Q: What does DFT-PBEsol give for tetragonal ZrSeS (space group P-4m2)?
A: The calculated band gap is 0.0 eV.
In experiments on ZrSeS (alloy, P-3m1), the band gap is 1.32 eV (optical absorption).